Simulation summary

At the PBE level, Pt3Bi2Se2 [I213, no. 199] shows a density of states within about 0.4 eV of the Fermi level of 0.276 states/eV per atom. According to PBEsol, nickel monosilicide [Pmmn, no. 59] (uniaxially strained by +2.4% along [010]) has a lattice constant a of 2.896 Å, a lattice constant b of 3.331 Å, a lattice constant c of 4.684 Å, a density of 6.379 g/cm³, a mean distance to the nearest neighbour of 2.337 Å and a shortest distance from Ni to its first shell of neighbours of 2.337 Å. When NiSi (Pmmn) is measured, a = 3.021 Å (synchrotron powder XRD, on the paper's own axes). When unstrained NiSi (B31 (MnP type), Pnma) is measured, the density is 5.86 g/cm³. According to SCAN, kyawthuite (BiSbO4) [C2/c] has an electron effective mass of 0.68 m_e. According to PBE, Pd3PtNiSi5 [P4mm, no. 99] has a volume of 13.8 Å³/atom. According to PBEsol, zinc metasilicate ilmenite has a formation energy of -2.28 eV/atom. As measured, ZnSiO3 (phase not stated) has a formation enthalpy of -294.6 kcal/mol, or -2.555 eV/atom (298 K). At the PBE level, NiCu [P4/nmm] shows a density of states within about 0.2 eV of the Fermi level of 1.056 states/eV per atom, a mean Fermi velocity of 2.692 10⁵ m/s, a spin polarisation near the Fermi level of -54.82 % and a largest spin moment on one atom of 0.388 μB. At the WC level, MnCoNi2 [Pmmm] (-4.5% uniaxial strain along [001]) shows a density of states within about 0.4 eV of the Fermi level of 1.311 states/eV per atom and a largest spin moment on one atom of 2.802 μB. At the LDA level, TiMoTe4 [P21/m] (remark: doubtful: it includes the strain energy of another functional's geometry) shows a formation energy of -0.45 eV/atom. At the LDA level, In3GaAs3Sb [Amm2, no. 38] shows a bulk modulus of 56 GPa. According to SevenNet-0 (machine-learned potential), Ge3ZrTi2O9 [P4/mmm] has a formation energy of -1.96 eV/atom. At the PBEsol level, TlAg2PS4 [I-42m, no. 121] (at the lattice parameters of KAg2PS4) shows a mean distance to the nearest neighbour of 2.316 Å and a mean distance from the Tl site to its 8 nearest neighbours of 3.279 Å. According to r²SCAN+rVV10, GeSSe [P3m1] has an electron effective mass of 0.35 m_e.